Calculated properties

formula; space group; system; experiment; functional; volume [Å^3/atom]
PbNb₂O₆; C2/m; -; PbNb2O6 (R3m): volume 13.62 Å³/atom (diffraction); r2SCAN meta-GGA; 14.9
Zr₃Ge₃Ta₂C₂; Fmmm; -; -; AM05; 16.2
TiTaMo₂; Fm3̄m; -; -; r2SCAN meta-GGA; 16.2
Ta₂NbV₃; R3̄m; -; -; r2SCAN-L; 15.9
NbPd4; I4/m; -1% biaxial strain in the (001) plane; -; HSE06 hybrid DFT; 15.1
ZnCdSn3O8; Cm; +0.5% uniaxial strain along [010]; -; PET-MAD-S 1.6 (machine-learned potential); 13.1
Y₃ScO₆; R3̄; uniaxially strained by -1% along [112̄0]; -; MACE-MPA-0 (machine-learned potential); 14.4
Sr4SeSBr4; C2/m; -; -; rVV10; 33.4
Ge₂As₂Te₅; P3̄m1; uniaxially strained by -1.5% along [112̄0]; -; vdW-DF-cx; 26.9
BaSrCu4O4; I-4m2; -; -; LDA+U; 14.6
PdAuZn; Cm; (001) biaxial strain, ε = -2.25%; -; PET-OMat-S (machine-learned potential); 15.5
SrCaIr₄Ge₄; Cmmm; (001) biaxial strain, ε = +0.5%; -; r2SCAN meta-GGA; 18.6
TaTiAu₈; Cmmm; -; -; DFT (PBEsol); 16.9
MgGa2SeSTe2; P1; -; -; r2SCAN meta-GGA; 28.2
Sn₃Ge₃C₂; R3m; -; -; r2SCAN meta-GGA; 19.4
La2InGa; P4/mmm; -; -; PET-MAD-S 1.6 (machine-learned potential); 28.6